{"formula": "Y2Pt3Al2", "sg": "#55", "xc": "DFT-r2SCAN", "magnetic moment per atom [Bohr magnetons per atom]": 0.00}
{"formula": "YAuSi", "sg": "#186", "xc": "DFT-PBE", "theoretical energy gap [eV]": 0.00}
{"formula": "KAgBi2O4", "sg": "#2", "xc": "DFT-r2SCAN", "volume [A^3/atom]": 18.1}
{"formula": "Ba2Pt9Ag2Cd6", "sg": "#166", "xc": "DFT-r2SCAN", "magnetic moment per atom [Bohr magnetons per atom]": 0.00}
{"formula": "Bi2Se3", "sg": "#71", "xc": "r²SCAN+rVV10", "Bi s character of the valence band edge [%]": 13}
{"formula": "monoclinic Cs2CdI4", "sg": "#11", "xc": "r²SCAN+rVV10", "formation energy from the elements [eV per atom]": -1.35}
{"formula": "RbBeP", "sg": "#194", "xc": "DFT-HSE06", "magnetic moment per atom [Bohr magnetons per atom]": 0.00}
{"formula": "Sc2S3", "sg": "Pnma", "measured": "Sc2S3 (Fddd): density = 2.91 g/cm³, cohesive energy = 5.71 eV per atom (heats of formation)", "xc": "DFT-r2SCAN", "density [g/cm3]": 3.36, "decomposition energy ΔEd (compound minus competing phases) [meV atom⁻¹]": 114, "E_coh per atom [eV per atom]": 5.47}
{"formula": "NaMnF4", "sg": "#12", "case": "double counting: following, kelvin: 600", "xc": "PBEsol+DMFT at 600 K", "magnetic-ion contribution to the states at the poorer edge of the DMFT gap (0 if there is no gap or a wide band sets it) [%]": 81}
{"formula": "Mo3NiC4", "sg": "Immm", "xc": "DFT-r2SCAN", "theoretical energy gap [eV]": 0.00}
{"formula": "ErIrSn", "sg": "#189", "xc": "DFT-PBE", "formation energy from the elements [eV per atom]": -0.83}
{"formula": "K3AlF6", "sg": "#87", "measured": "K3AlF6 (I41/a): formation enthalpy = -795 kcal/mol (298 K)", "xc": "DFT-HSE06", "formation energy from the elements [eV per atom]": -3.29}
{"formula": "MnO", "sg": "#61", "measured": "MnO (Fm-3m): volume = 10.97 Å³/atom (diffraction)", "xc": "DFT-HSE06", "volume [A^3/atom]": 13.8}
{"formula": "PSCl3", "sg": "Pnma", "xc": "r²SCAN+D4", "density [g/cm3]": 1.82, "decomposition energy ΔEd (compound minus competing phases) [meV atom⁻¹]": 13}
{"formula": "YHfO2N", "sg": "#19", "xc": "DFT-HSE06", "theoretical smallest direct band-gap energy Eg,dir [eV]": 4.50}
{"formula": "Te2Br", "sg": "#12", "measured": "Te2Br (Pnma): density = 5.61 g/cm³ (single crystal, observed density, direct density measurement)", "xc": "r²SCAN+rVV10", "density [g/cm3]": 5.39, "decomposition energy ΔEd (compound minus competing phases) [meV atom⁻¹]": 23, "E_coh per atom [eV per atom]": 2.32}
{"formula": "HfS3", "sg": "#11", "measured": "density = 5.7 g/cm³", "xc": "DFT-r2SCAN", "density [g/cm3]": 5.38, "decomposition energy ΔEd (compound minus competing phases) [meV atom⁻¹]": -18, "E_coh per atom [eV per atom]": 5.18}
{"formula": "CsTlCl2", "sg": "#225", "xc": "HSE06 with spin-orbit coupling", "HSE06 band-gap energy (SOC included) [eV]": 4.58, "valence-band-edge spin splitting calculated with HSE06 [meV]": 0.000, "VBM Rashba splitting coefficient calculated with HSE06 [eV Å]": 0.00, "HSE06 spin splitting at the conduction band minimum [meV]": 0.000, "Rashba parameter at the conduction band minimum (HSE06) [eV Å]": 0.00, "HSE06 VBM valley splitting [meV]": 0.000}
{"formula": "PbCrS2Cl", "sg": "#62", "xc": "DFT-PBE", "volume [A^3/atom]": 22.2}
{"formula": "CsAuI3", "sg": "#12", "xc": "HSEsol", "magnetic moment per atom [Bohr magnetons per atom]": 0.00}
{"formula": "Cd3SiO5", "sg": "P4/nmm", "xc": "DFT-r2SCAN", "density [g/cm3]": 6.35, "decomposition energy ΔEd (compound minus competing phases) [meV atom⁻¹]": 1, "E_coh per atom [eV per atom]": 4.34}
{"formula": "TaNi4P2", "sg": "#136", "xc": "DFT-r2SCAN", "formation energy from the elements [eV per atom]": -0.60}
{"formula": "Mn4FeGe", "sg": "#141", "case": "double counting: fixed, kelvin: 600", "xc": "PBEsol+DMFT at 600 K with a fixed double counting, paramagnetic", "DMFT gap in the paramagnetic phase [eV]": 0.0, "largest long-lived local moment along one axis in paramagnetic DMFT [μ_B]": 2.9, "maximum instantaneous local moment along a single axis (DMFT) [μ_B]": 3.23}
{"formula": "AgBaF4", "sg": "#36", "xc": "DFT-r2SCAN", "density [g/cm3]": 5.28, "decomposition energy ΔEd (compound minus competing phases) [meV atom⁻¹]": 12, "E_coh per atom [eV per atom]": 4.15}
{"formula": "ZnTiN2", "sg": "I-42d", "xc": "DFT-HSE06", "theoretical smallest direct band-gap energy Eg,dir [eV]": 3.70}
{"formula": "Pb2SnF6", "sg": "#15", "xc": "DFT-r2SCAN", "magnetic moment per atom [Bohr magnetons per atom]": 0.00}
{"formula": "Cu8PbSn", "sg": "#63", "xc": "DFT-r2SCAN", "formation energy from the elements [eV per atom]": 0.05}
{"formula": "RhCd", "sg": "#221", "xc": "DFT-r2SCAN", "formation energy from the elements [eV per atom]": -0.11}
{"formula": "HgS", "sg": "#160", "xc": "DFT-PBE", "magnetic moment per atom [Bohr magnetons per atom]": 0.00}
{"formula": "LuRu2In", "sg": "#225", "xc": "DFT-r2SCAN", "volume [A^3/atom]": 17.3}
{"formula": "Rb2KMoF6", "sg": "#225", "measured": "density = 3.92 g/cm³ (elpasolite, powder)", "xc": "DFT-PBE", "density [g/cm3]": 3.56, "decomposition energy ΔEd (compound minus competing phases) [meV atom⁻¹]": 0, "E_coh per atom [eV per atom]": 4.19}
{"formula": "LiPt2In", "sg": "I4/mmm", "xc": "DFT-r2SCAN", "density [g/cm3]": 13.74, "decomposition energy ΔEd (compound minus competing phases) [meV atom⁻¹]": -69, "E_coh per atom [eV per atom]": 4.53, "DOS at EF [per eV per atom]": 0.26}